crystal; symmetry; system; method; calculated bandgap [eV]; lab value
MnN2Sc6Zn; R32; -; HSE; 0.0; -
Hf2IrPd; Cmcm; (010) facet, d_slab = 9.6 Å; HSE; 0.0; -
Bi2PdSn3Sr3; P-62m; (10-10) facet, d_slab = 14.1 Å; HSE; 0.0; -
Ni2PdZn3; P4/mmm; (110) facet, d_slab = 5.9 Å; GAM; 0.0; -
LaSc2In3; P4/mmm; -; TM; 0.0; -
FeSi; Pm-3m; (110) facet, d_slab = 17.4 Å; HISS; 0.0; bulk FeSi (cubic B20, P213): band gap 0.07 eV (single crystal, infrared reflectivity)
AsIn2P; P4/mmm; -; mBEEF; 0.0; -
O5Sc2Si; I41/amd; -; MGGAC; 3.6; -
C4HfV3; R-3m; (11-20) facet, d_slab = 6.0 Å; HSE; 0.0; -
Mg3Sc3Y; P63/m; (0001) facet, d_slab = 7.8 Å; HSE03; 0.0; -
FeHf4Si; P4/mcc; (101) facet, d_slab = 8.2 Å; mBEEF; 0.0; -
Cu2GeHgS3Te; Cm; (010) facet, d_slab = 11.9 Å; HSE; 1.6; -
α-Po; -; (311) facet, d_slab = 8.0 Å; PBEsol+SOC; 0.0; bulk Po (Pm-3m): band gap 0 eV (metallic, no gap)
ZnSb2; P43212; (100) surface, 8.9 Å film; HSE; 1.4; -
AgCuS4SiZn; I-4; -; HSE; 2.9; -
Cs2PdSb2; Cmcm; (010) facet, d_slab = 22.6 Å; HISS; 1.4; -